DFT results

According to PET-OMat-S+D3(BJ) (machine-learned potential), hexagonal B6N5P [P-6m2] has a lowest optical phonon at the zone centre (negative if imaginary) of -580.5 cm⁻¹.
At the PET-OMat-S (machine-learned potential) level, Cd5SSe4 [R3m] shows a lowest optical phonon at the zone centre (negative if imaginary) of 24.79 cm⁻¹.
According to GGA-PBEsol, cubic Na2TaSbO6 [Fm-3m] (external pressure of 12 GPa) has a lowest optical phonon at the zone centre (negative if imaginary) of -187.0 cm⁻¹.
At the PET-OMAD-S+D3(BJ) (machine-learned potential) level, monoclinic ordered Sc0.25Ga0.5Al0.25N [Pm] shows a lowest optical phonon at the zone centre (negative if imaginary) of 135.3 cm⁻¹.
According to SevenNet-0 (machine-learned potential), orthorhombic ZrTaSi4 [Amm2] has a lowest optical phonon at the zone centre (negative if imaginary) of 89.90 cm⁻¹.
At the LDA level, trigonal GaAlNP [P3m1] shows a lowest optical phonon at the zone centre (negative if imaginary) of 112.0 cm⁻¹.
At the GGA-PBE level, Sn4SeSTe2 [P2/m] shows a lowest optical phonon at the zone centre (negative if imaginary) of -64.45 cm⁻¹.
At the SevenNet-l3i5 (machine-learned potential) level, trigonal NbZrC [P3m1] shows a lowest optical phonon at the zone centre (negative if imaginary) of 152.0 cm⁻¹.
According to LDA, trigonal Ga3P2As [P3m1] has a lowest optical phonon at the zone centre (negative if imaginary) of 62.35 cm⁻¹.
At the PBEsol+D3(BJ) level, rock-salt CsBr [Fm-3m] (-1.5% biaxial strain in the (001) plane) shows a lowest optical phonon at the zone centre (negative if imaginary) of 84.76 cm⁻¹.
At the LDA level, NaMgP [P63mc] (+0.75% biaxial strain in the (0001) plane) shows a lowest optical phonon at the zone centre (negative if imaginary) of 63.91 cm⁻¹.
At the MACE-MPA-0 (machine-learned potential) level, Cu2TeSe [P-6m2] (remark: doubtful: it relaxed to a cell whose proportions differ from the given one's by over 8%) shows a lowest optical phonon at the zone centre (negative if imaginary) of 72.31 cm⁻¹.
At the GGA-PBE level, hexagonal ordered NiAs0.5Sb0.5 [P-6m2] shows a lowest optical phonon at the zone centre (negative if imaginary) of 113.3 cm⁻¹.
According to GGA-PBE, orthorhombic ordered Sn0.5Si0.5O2 [Pnc2] has a lowest optical phonon at the zone centre (negative if imaginary) of 135.5 cm⁻¹, a mean electronic relative permittivity of 4.261 and a long-wavelength refractive index (mean over directions) of 2.064.
At the LDA level, akimotoite (magnesium metasilicate) [R-3] shows a lowest optical phonon at the zone centre (negative if imaginary) of 295.8 cm⁻¹, a mean electronic relative permittivity of 3.125, a long-wavelength refractive index (mean over directions) of 1.768 and a birefringence (extraordinary less ordinary index) of -0.035. Experimentally, MgSiO3 (Pbca) has an electronic permittivity of 2.69 (along b, 60 K, polarised infrared reflectance). Experimentally, MgSiO3 (clinoenstatite) has a refractive index of 1.66 (at 589 nm, single value). Experimentally, MgSiO3 (enstatite, Pbca) has a size of the birefringence of 0.009 (single crystal, at 589 nm, natural mineral, gamma minus alpha).
According to Stillinger-Weber (force field), rhombohedral ordered Hg0.5Zn0.5Se0.5Te0.5 [R3m] (-1% strain applied along the [11-20] axis) has a lowest optical phonon at the zone centre (negative if imaginary) of 56.35 cm⁻¹.